[r2SCAN+rVV10] Nd3PaN4 (space group Pm-3m): density = 9.18 g/cm³, energy above competing phases = 127 meV/atom, states at Fermi level = 0.48 per eV per atom
[a learned potential, harmonic, on a structure that the potential relaxed and DFT didn't] KTaS₃ (space group R3m), element: K: lowest optical phonon at Γ (negative if imaginary) by a learned potential = 89 cm⁻¹, highest phonon at Γ without the LO shift by a learned potential = 410 cm⁻¹, lowest phonon among the waves that double the cell (negative if imaginary) by a learned potential = -60 cm⁻¹, most imaginary phonon (negative, or 0 if there is none) by a learned potential = -60 cm⁻¹, top of the phonon spectrum by a learned potential = 504 cm⁻¹
[r2SCAN meta-GGA] Na₂HgO₂ (space group I4/mmm): density = 6.00 g/cm³
[r2SCAN+U] Li₂MnBr₄ (space group Cmmm) (remark: or more): electron mass in the heaviest direction = 50 mₑ, hole mass in the heaviest direction = 50 mₑ
[HSE06 hybrid DFT] Rb₂NbVO₆ (space group P2₁/m): computed band gap = 4.8 eV
[r2SCAN meta-GGA] BaCu2 (space group P6/mmm): resistivity at 300 K = 17 μΩ cm
[optB86b-vdW] Al3PS3 (space group Pm): volume = 21 Å³/atom
[HSE06 hybrid DFT] RbAuI₃ (space group C2/m): computed band gap = 0.9 eV [lab value: band gap 1.11 eV (distorted double perovskite, monoclinic, powder absorption spectroscopy)]
[r2SCAN meta-GGA] LiGa₂ (space group Imma): magnetic moment = 0.0 μB/atom
[G0W0@r2SCAN (with r2SCAN's spin-orbit coupling added)] K₂SnH₆ (space group Fm-3m): computed least direct gap by G0W0 with spin-orbit coupling = 3.94 eV, computed excess of the least direct gap over the band gap by G0W0 with spin-orbit coupling = 0.44 eV
[DFT (PBEsol)] Pd₃InH (space group Pm-3m): resistivity at 300 K of a square wire 8 nm wide = 62.7 μΩ cm
[HSE06 hybrid DFT] ZrO₂ (zirconium(IV) oxide) (space group P4₂/nmc): computed band gap = 5.7 eV [lab value: band gap 5.8 eV (tetragonal)]
[r2SCAN meta-GGA] PbTaSbO₆ (space group P312): formation energy = -2.1 eV/atom
[r2SCAN+D4] BiCuO2 (space group P21/m): computed band gap = 1.0 eV
[DD-r2SCANH with spin-orbit coupling] CuBC₄N₄ (copper(I) tetracyanoborate) (space group P-43m): excess of the least direct gap over the band gap by DD-r2SCANH = 0.14 eV
[linear response in PBEsol] Rh₃Sn (space group Pm-3m): electron-phonon coupling λ = 0.55